Computed values

ThAl2 in P6/mmm, +2.4% uniaxial strain along [0001], other dimensions held by DFT (r2SCAN) -> calculated band gap 0.00 eV
Fe$_7$Ni in Im$\bar{3}$m, under biaxial strain of +1.6% in the (111) plane by CHGNet 0.3.0 (machine-learned potential) -> energy difference ΔE with respect to the unstrained lattice 3.852 meV per atom, average in-plane normal stress (+ tensile, − compressive) 3.200 GPa
ordered Ge$_{0.875}$Si$_{0.125}$ in Pmn2$_1$ by DFT (r2SCAN) -> incompressibility 75 GPa
Co$_2$Fe$_3$Ni in P$\bar{3}$m1 by DFT-PBEsol -> mean atomic volume 11.0 Å³ per atom
Al$_2$O$_6$SnZn in P$\bar{3}$m1, under biaxial strain of +2% in the (0001) plane by SevenNet-l3i5+D3(BJ) (machine-learned potential) (remark: without LO-TO splitting) -> highest-frequency Γ mode without LO–TO splitting 861 1/cm
Pb2AsTaO6 in P4/mmm, at 8 GPa by PET-OMAD-S (machine-learned potential) -> mean atomic volume 12.8 Å³ per atom
NaI (sodium iodide) in Fm$\bar{3}$m, P = 0.5 GPa by PW91 -> calculated minimum vertical band gap 3.680 eV [expt.: NaI (Fm-3m) at ambient pressure: band gap = 5.8 eV]
SnSe2, sheet by HSE06@PBE -> ionization potential 6.50 eV
LaNaO$_6$Zr$_2$ in Cmmm by DFT-PBE (remark: doubtful) -> effective mass of electrons 0.81 m_0
Ca$_2$CrO$_6$Ti in P4/mmm by DFT-PBE -> heat of formation -2.73 eV atom⁻¹
PtS in P42/mmc, +0.75% biaxial strain in the (001) plane by GFN1-xTB (tight binding) (remark: doubtful: it relaxed to a cell whose proportions differ from the given one's by over 8%) -> mean atomic volume 18.8 Å³ per atom [expt.: unstrained PtS (P42/mmc): volume = 18.36 Å³/atom (diffraction)]
Bi$_2$SeTe$_2$ in R3m, +1.6% strain applied along the [1$\bar{1}$00] axis by GFN1-xTB (tight binding) -> mean atomic volume 28.9 Å³ per atom
AlBNP in P$\bar{6}$m2 by PBE+D3(BJ) (remark: doubtful) -> average ε$_∞$ 11.30
AlCuNiRu in P4mm by RPBE -> mean atomic volume 12.8 Å³ per atom
GeNiPtSi in Pm by DFT-PBE -> heat of formation -0.47 eV atom⁻¹
Cr3Fe3Ni2C2 in P-4m2, -0.8% uniaxial strain along [110] by DFT-PBEsol (remark: doubtful) -> mean atomic volume 10.3 Å³ per atom
Ni8GeSi7 in Pm, +3% biaxial strain in the (100) plane by DFT (r2SCAN) -> average DOS within approximately ±0.4 eV of the Fermi level 0.315 states/eV per atom, energy difference ΔE with respect to the unstrained lattice 13.30 meV per atom, average in-plane normal stress (+ tensile, − compressive) 5.461 GPa
Al2Ga2P3As in Pm, at 1 GPa by GFN1-xTB (tight binding) -> mean atomic volume 21.7 Å³ per atom
ordered BaZr$_{0.5}$Ti$_{0.5}$O$_3$ in P4/mmm by revPBE (remark: doubtful) -> directional harmonic mean hole mass ⟨1/m$_h$*⟩⁻¹ 1.299 m_0
FeLi$_2$Ni$_3$O$_8$ in R$\bar{3}$m, under biaxial strain of +2.25% in the (0001) plane by DFT (LDA) -> average DOS within approximately ±0.4 eV of the Fermi level 0.487 states/eV per atom, spin polarisation in the vicinity of the Fermi level -53.09 %, largest on-site spin moment 1.182 μB, energy difference ΔE with respect to the unstrained lattice 7.365 meV per atom, average in-plane normal stress (+ tensile, − compressive) 6.119 GPa
CoLi$_4$Mn$_3$O$_8$ in P2 by PBE+U -> heat of formation -2.04 eV atom⁻¹
hcp metallic silver in P6$_3$/mmc, -0.5% strain applied along the [0001] axis by DFT-PBE -> mean atomic volume 17.8 Å³ per atom [expt.: unstrained Ag (P63/mmc): volume = 17.81 Å³/atom (diffraction)]
B20 nickel monosilicide, +2.4% strain applied along the [001] axis by DFT-PBEsol -> calculated band gap 0.00 eV [expt.: unstrained NiSi (Pnma): band gap = 0 eV (a metal, no gap)]
CsCuNa$_2$S$_2$ in P4mm by DFT (LDA) -> heat of formation -0.59 eV atom⁻¹